CsCuSe3Zr (Cmcm), neutral zirconium on the copper site, 36-atom supercell | vdW-DF2 | calculated largest spacing between adjacent energy levels near the Fermi level 0.646 eV | calculated energy separation between the highest filled and lowest empty states 0.000 eV
ilmenite lithium niobate, substitutional vanadium on the niobium site, on 1 of 8 sublattice sites | N12 | calculated largest spacing between adjacent energy levels near the Fermi level 3.170 eV | calculated energy separation between the highest filled and lowest empty states 3.170 eV; vs experiment: undoped LiNbO3 (R3c): optical gap = 3.68 eV (direct, stoichiometric composition)
digallium pentatelluride (Ga2Te5) (I4/m) | DD-r2SCANH | calculated largest spacing between adjacent energy levels near the Fermi level 1.601 eV | calculated energy separation between the highest filled and lowest empty states 1.601 eV; vs experiment: Ga2Te5 (I4/m): smallest direct gap = 1.36 eV (film, optical absorption corrected for scattering)
N2STe2Y4 (C2/m), neutral hydrogen interstitial, 27-atom supercell | hybrid DFT (HSE06) | calculated largest spacing between adjacent energy levels near the Fermi level 1.289 eV | calculated energy separation between the highest filled and lowest empty states 0.000 eV
wolframite nickel tungstate, substitutional palladium on the nickel site, 25% Pd-doped | r2SCAN+rVV10 (remark: not the ground state) | calculated largest spacing between adjacent energy levels near the Fermi level 0.948 eV | calculated energy separation between the highest filled and lowest empty states 0.948 eV; vs experiment: NiWO4 (P2/c): optical gap = 3.0 eV (from a Tauc plot that assumes an indirect gap, at room temperature, by optical absorption, on a platelet of compacted powder)
In8S2Se3Te3 (Pm), substitutional zinc on the indium site (site 7 of 8), on 1 of 16 sublattice sites | r2SCAN+D4 | calculated largest spacing between adjacent energy levels near the Fermi level 0.644 eV | calculated energy separation between the highest filled and lowest empty states 0.000 eV
OsRuSe4 (P2/m) | hybrid DFT (HSE06) | calculated largest spacing between adjacent energy levels near the Fermi level 1.136 eV | calculated energy separation between the highest filled and lowest empty states 1.136 eV
F6Rb2Rh (P-3m1) | HSE12 (remark: doubtful) | calculated largest spacing between adjacent energy levels near the Fermi level 2.933 eV
N12P6SeZn4 (I-43m), neutral selenium on the phosphorus site, 46-atom supercell | B3PW91 | calculated largest spacing between adjacent energy levels near the Fermi level 2.886 eV | calculated energy separation between the highest filled and lowest empty states 1.856 eV | cell spin magnetic moment 1 Bohr magnetons | highest spin moment of any atom 0.143 Bohr magnetons
Sr3Sn2O7 (Cmcm), Si substituting for Sn, 25% Si | hybrid DFT (HSE06) | calculated largest spacing between adjacent energy levels near the Fermi level 4.131 eV | calculated energy separation between the highest filled and lowest empty states 4.131 eV
rhombohedral antimony telluride (R-3m), substitutional beryllium on the antimony site, on 1 of 14 sublattice sites | HSE06+D3(BJ) | calculated largest spacing between adjacent energy levels near the Fermi level 0.676 eV | calculated energy separation between the highest filled and lowest empty states 0.000 eV; vs experiment: undoped Sb2Te3 (R-3m): band gap = 0.28 eV
K2NaAg3C6N6 (P-31m), neutral Ag interstitial, 54-atom cell | DFT-PBEsol | calculated largest spacing between adjacent energy levels near the Fermi level 2.093 eV | calculated energy separation between the highest filled and lowest empty states 0.000 eV